DFT results

According to r2SCAN, FeRhAl2 (space group I4/mmm) has a mean atomic volume of 13.0 Å³ per atom. According to r2SCAN+U, CoV5O12 (cobalt vanadium oxide) (space group P1) has a mean atomic volume of 13.4 Å³ per atom. According to r2SCAN, ordered Cu3Ga0.5Al1.5 (space group P21/m) has a mean atomic volume of 12.6 Å³ per atom. According to r2SCAN, the La-Au-Sn compound La2Au5Sn3 (space group C2/c) has a mean atomic volume of 23.9 Å³ per atom. At the r2SCAN level, BaTiS3 (barium titanium sulfide) (space group Cc) shows a mean atomic volume of 23.7 Å³ per atom. As measured, BaTiS3 (P63/mmc) has a volume of 22.92 Å³/atom (diffraction). At the r2SCAN+rVV10 level, CuMo6Se6 (copper molybdenum selenide) (space group C2/m) shows a mean atomic volume of 20.9 Å³ per atom. According to r2SCAN+rVV10, C22H12N4 (space group P-1) has a mean atomic volume of 10.3 Å³ per atom. In experiments on it, the volume is 10.80 Å³/atom (100 K, diffraction). At the r2SCAN+rVV10 level, C11H10CuN4O5 (space group P-1) shows a mean atomic volume of 9.2 Å³ per atom. According to r2SCAN+rVV10, La3C2I3 (space group C2221) has a mean atomic volume of 29.6 Å³ per atom. At the r2SCAN level, Ag2Cr3TaS8 (silver chromium tantalum sulfide) (space group P2/m) shows a mean atomic volume of 19.2 Å³ per atom. According to r2SCAN+rVV10, AgFr2SbCl6 (space group Fm-3m) has a mean atomic volume of 30.3 Å³ per atom. At the r2SCAN level, Ir4Al (space group I4/m) shows a mean atomic volume of 14.1 Å³ per atom. At the r2SCAN level, the V-Fe-Ni-Ir compound VFeNiIr (space group Pmmm) shows a mean atomic volume of 12.4 Å³ per atom. According to r2SCAN, the Nb-Rh-Cu-Ga compound NbRhCuGa (space group F-43m) has a mean atomic volume of 14.4 Å³ per atom. According to r2SCAN, the Ti-V-Al compound TiVAl6 (space group P4/mmm) has a mean atomic volume of 15.0 Å³ per atom. At the r2SCAN level, KCsTeO3 (space group P-3m1) shows a mean atomic volume of 22.6 Å³ per atom.